Compound	Space group	System	Method	Result	lab value
Au2GeSb	Pmmn	-	r²SCAN	average volume per atom 21.7 Å³/atom	-
monoclinic TlAsP$_2$Se$_6$	P2$_1$	-	GGA-PBEsol	theoretical E$_g$ 1.10 eV	-
hexagonal NbAu$_2$	P6/mmm	-	r²SCAN	lattice constant a 4.662 angstrom; c 2.743 angstrom; mass per unit volume 15.65 g cm⁻³; mean NN distance 2.709 angstrom; minimum atomic pair distance r$_{min}$ 2.692 angstrom	a = 4.61, c = 2.72 Å (diffraction)
Co2B2O5	P-1	Cd substituting for Co (site 2 of 2), 1 in 8	sX-LDA	theoretical max. energy gap near E$_F$ 4.851 eV; theoretical E$_{gap}$ (HOMO-LUMO) 4.851 eV; net spin magnetic moment per cell 21 Bohr magnetons; largest local magnetic moment (spin contribution) 2.839 Bohr magnetons	-